DFT results

Ta$_{3}$B$_{2}$ (space group #127) by GGA-PBEsol -> density of states within about 0.4 eV of the Fermi level 0.288 states/eV per atom
W$_{3}$Ta$_{2}$C$_{5}$ (space group #8) by WC -> density of states within about 0.4 eV of the Fermi level 0.500 states/eV per atom
ordered Cd$_{0.75}$Hg$_{0.25}$Se$_{0.75}$Te$_{0.25}$ (space group #156), neutral selenium-on-tellurium antisite, 32-atom cell, chemical potentials of the pure elements by HSE06 hybrid DFT (remark: doubtful: it includes the strain energy of another functional's geometry) -> defect formation energy -0.25 eV
WPtSrO$_{6}$ (space group #149) by DFT-LDA -> mean electronic relative permittivity 5.249, long-wavelength refractive index (mean over directions) 2.291
ordered Hf$_{0.25}$Zr$_{0.75}$TiGe (space group #38) by r2SCAN meta-GGA -> mean distance from Zr to its 5 nearest neighbours 2.795 Å
ZnLa$_{2}$O$_{4}$ (space group #2), selenium dopant on an oxygen site (site 4 of 4), on 1 of 16 sublattice sites by r2SCAN+D3(BJ) -> calculated widest gap near the Fermi level 3.214 eV, calculated gap between filled and empty levels 3.214 eV
WCoBa$_{2}$O$_{6}$ (space group #225) by HSEsol -> largest spin moment on one atom 2.721 μB [expt.: ordered moment = 2 μB (cubic double perovskite, rock-salt ordered, powder, for Co, 2 K, neutron diffraction)]
Cu$_{2}$PtFe (space group #119), (100) facet, film thickness 3.7 Å by HSE06 hybrid DFT -> work function 4.45 eV
Pd$_{4}$La$_{2}$P$_{3}$ (space group #5), neutral palladium monovacancy (4-fold site), supercell of 36 atoms by HSE06 hybrid DFT -> density of states within about 0.4 eV of the Fermi level 0.208 states/eV per atom
Tl4InBr5 (space group I4/m), (100) surface, 5.2 Å film by HSE12s+SOC -> calculated smallest direct gap 3.007 eV
GaNb$_{5}$Sb$_{2}$ (space group #15), zinc dopant on a gallium site, on 1 of 4 sublattice sites by SG4 -> density of states within about 0.4 eV of the Fermi level 0.582 states/eV per atom
InPd$_{3}$ (space group #221), (311) facet, film thickness 4.8 Å by HISS (remark: doubtful: it includes the strain energy of another functional's geometry) -> surface energy 1.41 J/m²
Au7Zn2Ga2 (space group Imm2), (010) surface, 18.5 Å film by HSE06 hybrid DFT -> work function 4.67 eV
ZnBe$_{3}$Se$_{4}$ (space group #215) by r2SCAN+D3(BJ) -> calculated widest gap near the Fermi level 3.134 eV, calculated gap between filled and empty levels 3.134 eV
InNb$_{4}$C$_{2}$P (space group #187), (11$\bar{2}$0) facet, film thickness 8.0 Å by HSE06 hybrid DFT -> density of states within about 0.2 eV of the Fermi level 0.449 states/eV per atom
Mg$_{4}$RbP$_{2}$As (space group #123), neutral magnesium monovacancy, supercell of 32 atoms by DFT-LDA (remark: doubtful) -> net spin moment of the cell 0.304 μB, largest spin moment on one atom 0.043 μB
Mg$_{2}$Si (space group #62), barium dopant on a magnesium site (12-fold site), on 1 of 16 sublattice sites by r2SCAN meta-GGA -> mean distance from the doped site to its 12 nearest neighbours 3.423 Å, change in volume per atom 8.510 %
V3PtS7Te (space group R3m) by r2SCAN meta-GGA -> energy of formation -0.77 eV per atom
Mg6RhIn2 (space group P31m) by vdW-DF2 (remark: doubtful) -> density of states within about 0.4 eV of the Fermi level 0.383 states/eV per atom
AlNbCN (space group P3m1), B substituting for C, 1 in 9 by r2SCAN meta-GGA -> substitution energy 0.86 eV
SnCdNa$_{2}$Cl$_{6}$ (space group #146), neutral chlorine self-interstitial, supercell of 40 atoms by r2SCAN meta-GGA -> largest shift of a host atom 0.475 Å
IrMn$_{2}$, (010) film, ~7 Å thick, outermost Ir replaced by Co by HSE06 hybrid DFT -> calculated band gap 0.00 eV
δ-AuSn (space group P63/mmc), Ga substituting for Au, 12.5% Ga by r2SCAN meta-GGA -> lattice constant a 4.402 Å, lattice constant c 5.514 Å, mean distance from the doped site to its 8 nearest neighbours 2.862 Å, change in volume per atom 0.416 %
InNbTaC (space group #187), tungsten dopant on a tantalum site, on 1 of 8 sublattice sites by BEEF-vdW -> density of states within about 0.4 eV of the Fermi level 0.435 states/eV per atom
Sc$_{4}$Sb$_{2}$AsTe (space group #10), tungsten dopant on a scandium site (next to 2 As, 3 Sb and 1 Te), on 1 of 16 sublattice sites by r2SCAN meta-GGA -> density of states within about 0.4 eV of the Fermi level 0.338 states/eV per atom
ordered CaMg$_{1.5}$Zn$_{0.5}$ (space group #166), indium dopant on a zinc site, on 1 of 4 sublattice sites by r2SCAN meta-GGA -> density of states within about 0.4 eV of the Fermi level 0.588 states/eV per atom
TiCdK$_{2}$O$_{4}$ (space group #82) by RS-DDH -> calculated widest gap near the Fermi level 5.627 eV, calculated gap between filled and empty levels 5.627 eV
ZnCd$_{2}$S$_{2}$Te (space group #8), (010) facet, film thickness 8.3 Å by HISS+SOC -> ionization potential 6.47 eV
SrYO (space group P-1) by DFT-LDA -> density of states within about 0.4 eV of the Fermi level 0.752 states/eV per atom
AlS3SeTa (space group C2/m) by r2SCAN+D3(BJ) -> density 5.065 g/cm³, mean distance to the nearest neighbour 2.428 Å, lattice constant a 12.18 Å, lattice constant b 6.897 Å, lattice constant c 7.239 Å, β of the conventional cell 124.3 °
ordered Si$_{0.5}$Sn$_{0.5}$ (space group #69), (001) facet, H-capped slab of thickness 21.9 Å by GGA-PBEsol -> work function 4.07 eV
Al$_{2}$Au$_{2}$Y (space group #139), (100) facet, film thickness 10.2 Å by rVV10 (remark: doubtful: it includes the strain energy of another functional's geometry) -> surface energy 1.35 J/m²